DFT results

[r²SCAN+rVV10] Ca4PSe2Br (space group P2/m): minimum Ca–P interatomic distance = 2.84 Å, minimum Ca–Se interatomic distance = 2.87 Å, minimum Ca–Br interatomic distance = 3.00 Å
[r2SCAN] Ca6O5F (space group #12): shear modulus = 72.5 GPa, E-modulus = 176 GPa, ν = 0.22, mass per unit volume = 3.39 g cm⁻³, bulk modulus = 104 GPa, Ranganathan–Ostoja-Starzewski anisotropy index = 0.06
[r2SCAN] Rb2Ge2O3 (space group #199): minimum Ge–O interatomic distance = 1.87 Å, minimum Rb–O interatomic distance = 2.99 Å
[r2SCAN] ScRhSb (space group Pnma): ε2 at 0.5 eV excluding the intraband (Drude) term = 34, ε2 at 0.75 eV excluding the intraband (Drude) term = 19, ε2 at 1 eV excluding the intraband (Drude) term = 23, ε2 at 1.25 eV excluding the intraband (Drude) term = 19, ε2 at 1.5 eV excluding the intraband (Drude) term = 15, ε2 at 2 eV excluding the intraband (Drude) term = 14
[r²SCAN+rVV10 shifted to the HSE06 gap] BN (space group #187): RI at 589 nm (polarization ⊥ c) = 2.10, n (E ∥ c, λ = 589 nm) = 1.70; vs lab value: BN (P63/mmc): refractive index 1.5364 (single crystal, at 589 nm, along c, imaging spectroscopic ellipsometry); BN (hexagonal (h-BN), P63/mmc): refractive index 2.1 (in the basal plane)
[r²SCAN+U] PbFe(BO3)2 (space group R-3): saturation magnetization = 0.44 T, spin polarization P at the Fermi energy = -26 %
[r2SCAN] Au2MgSrGe (space group #44): ε2 at 0.5 eV excluding the intraband (Drude) term = 60, ε2 at 0.75 eV excluding the intraband (Drude) term = 24, ε2 at 1 eV excluding the intraband (Drude) term = 11, ε2 at 1.25 eV excluding the intraband (Drude) term = 11, ε2 at 1.5 eV excluding the intraband (Drude) term = 15, ε2 at 2 eV excluding the intraband (Drude) term = 13
[r2SCAN] PtPd5Ba8 (space group #82): average partial charge on barium by Bader partitioning = 1.12 e, average partial charge on palladium by Bader partitioning = -1.46 e, average partial charge on platinum by Bader partitioning = -1.65 e
[r2SCAN] Ag2IrMg8 (space group #12): Ag-site Vzz = 4.10 ×10²¹ V/m², quadrupole asymmetry parameter for silver = 0.54
[r²SCAN shifted to the HSE06 gap] Sr2TiO9P2 (space group #9): refractive index n (λ → ∞) = 1.82, ε_inf = 3.31, 589 nm refractive index = 1.85, long-wavelength Δn = 0.094, optical birefringence at 589 nm = 0.106, Abbe number (νd) = 34
[r2SCAN] Zr6Ge2B (space group P-62m): bandwidth of hyperbolic dispersion = 0.00 eV, mean interband ε″ (800–2500 nm) = 27
[r2SCAN] Al9Pd2Ba3 (space group #71): bare plasma frequency ωpl = 3.30 eV, √⟨v_F²⟩ = 5.01 ×10⁵ m/s, ρ0λ product = 24.5 ×10⁻¹⁶ Ω m², minimum unscreened plasma frequency = 2.96 eV, max. plasma freq. = 3.64 eV, ρ × λ (best axis) = 21.3 ×10⁻¹⁶ Ω m²
[r2SCAN] La4Pt3Au (space group Pmm2): minimum La–Pt interatomic distance = 2.97 Å, minimum Pt–Au interatomic distance = 3.05 Å
[r2SCAN] Ir3Fe (space group #194): Fe 3d electron count per atom (filled states) = 6.5, occupied Fe 3d band center relative to the Fermi level = -3.51 eV, Ir 5d electron count per atom (filled states) = 7.9, occupied Ir 5d band center relative to the Fermi level = -3.67 eV
[r2SCAN] Sr3OS2 (space group C2/c): effective mass of electrons = 0.63 m_e
[r²SCAN+U] V2TaMgO6 (space group #1): total magnetic moment per atom = 0.0 μB per atom
[r2SCAN] ZnCu2O4 (space group #88): elastic stiffness constant C11 = 203 GPa, elastic stiffness constant C12 = 109 GPa, elastic stiffness constant C13 = 168 GPa, elastic stiffness constant C33 = 274 GPa, elastic stiffness constant C44 = 74.1 GPa, elastic stiffness constant C66 = 34.9 GPa
[r2SCAN] AgPt4Ca2Ge3 (space group #115): ħω_p (intraband, unscreened) = 4.54 eV, smallest principal value of unscreened ħω_p = 3.74 eV, ħω of the lowest plasmon = 13.92 eV, plasmonic figure of merit −ε′/ε″ at 633 nm = 0.51, αs (opaque sample) = 39 %, visible light transmittance of a 10 nm film = 38 %
[r2SCAN] Pb2LiSbS4 (space group #74): Pb 6s electron count per atom (filled states) = 1.9, occupied Pb 6s band center relative to the Fermi level = -7.63 eV, Pb 6p electron count per atom (filled states) = 1.5, Sb 5s electron count per atom (filled states) = 1.9, occupied Sb 5s band center relative to the Fermi level = -8.79 eV, Sb 5p electron count per atom (filled states) = 2.3
[r2SCAN] CaScPt2Ga (space group I-4m2): density of electronic states at εF = 0.48 per eV per atom
[r²SCAN+U] SrFeSbO5 (space group C2/c): Sb-site Vzz = 1.30 ×10²¹ V/m², quadrupole asymmetry parameter for antimony = 0.73, Sb NQCC (absolute value) = 17.0 MHz, highest zero-field quadrupole resonance frequency of the Sb nuclei = 4.70 MHz
[r2SCAN] CeCoGe2 (space group Cmcm): worst-axis resistivity scaling figure of merit ρ0 × λ = 43.7 ×10⁻¹⁶ Ω m²
[r2SCAN] AlFePt2 (space group #47): calculated electronic band gap = 0.0 eV
[r²SCAN shifted to the HSE06 gap+SOC] BiKFr2F6 (space group #225): refractive index n (λ → ∞) = 1.61, ε_inf = 2.58, 589 nm refractive index = 1.63, Abbe number (νd) = 41, lowest photon energy with direct absorption coefficient α_dir ≥ 1 μm⁻¹ = 5.44 eV, calculated blueshift of the absorption onset from the bandgap = 0.11 eV
[r2SCAN] Sc11Pd4Au9 (space group Cmmm): atomic volume = 19 Å^3/atom
[GW (G0W0 from HSE06)] ordered InSb0.25As0.75 (space group #215): calculated electronic band gap = 0.2 eV
[r2SCAN] GaAuSc2 (space group #123): Ga NQCC (absolute value) = 2.12 MHz, highest zero-field quadrupole resonance frequency of the Ga nuclei = 1.06 MHz
[r2SCAN] InRh4Y3 (space group #166): mean Y Bader volume = 14.0 Å^3, mean Rh Bader volume = 22.9 Å^3, mean In Bader volume = 18.1 Å^3
[r2SCAN] ordered Y3CTe1.5S0.5 (space group #12): worst-axis resistivity scaling figure of merit ρ0 × λ = 79.7 ×10⁻¹⁶ Ω m²
[r²SCAN+U] ReU3Cs2O12 (space group #166): energy above hull (E_hull) = 40 meV atom⁻¹, mass per unit volume = 6.68 g cm⁻³
[r²SCAN+U] CoCdP2O7 (space group #1): Cd-site Vzz = 13.3 ×10²¹ V/m², quadrupole asymmetry parameter for cadmium = 0.25, Co-site Vzz = 7.98 ×10²¹ V/m², quadrupole asymmetry parameter for cobalt = 0.91, Co NQCC (absolute value) = 81.1 MHz, highest zero-field quadrupole resonance frequency of the Co nuclei = 15.8 MHz
[r²SCAN+SOC] PtFe2Cr (space group #119): MAE density = -1.04 MJ/m³, MCA energy = -0.11 meV per magnetic atom, spin contribution to the magnetization = 0.60 T